Ga2Al2AsSb3 (Fmm2), Aem2-type ordering by r2SCAN50 → calculated band gap 3.01 eV
InCu3Se2 (C2/m) by r2SCAN → mean distance from the In site to its 20 nearest neighbours 3.787 Å
platinum (Pt) (Fm-3m) by PBEsol → density of states within about 0.2 eV of the Fermi level 1.792 states/eV per atom, mean Fermi velocity 4.311 10⁵ m/s, shear modulus (Hill average) 68.08 GPa, Young's modulus (Hill average) 189.4 GPa, elastic constant C11 360.8 GPa, elastic constant C12 255.3 GPa [observed: shear modulus = 63.12 GPa (298 K), Young's modulus = 170 GPa (fcc), C11 = 347 GPa (cubic, single crystal, 298 K), C12 = 254 GPa (extrapolated to 0 K)]
Ag4Co3IrTe8 (R-3m), (0001) in-plane biaxial strain of -3% by r2SCAN → lattice constant a 7.495 Å, lattice constant c 24.21 Å, density 7.703 g/cm³, mean distance to the nearest neighbour 2.575 Å, shortest distance from Ag to its first shell of neighbours 2.671 Å, longest distance from Ag to its first shell of neighbours 2.691 Å